DFT results

Calculations on Ge4S5TeSe2 (Cm) with PET-OMat-S (machine-learned potential) (remark: without LO-TO splitting) yield a highest-frequency Γ mode without LO–TO splitting of 318 cm-1.
With LDA, we obtain for GaNiCe (P-62m, no. 189) a theoretical density of 8.776 g/cc, a mean nearest-neighbor separation of 2.638 Å, an a of 6.677 Å, a lattice constant c of 3.947 Å and an average nearest-neighbor distance at the 13-coordinate Ce site of 3.045 Å. As measured, it has a = 6.951, c = 3.979 Å.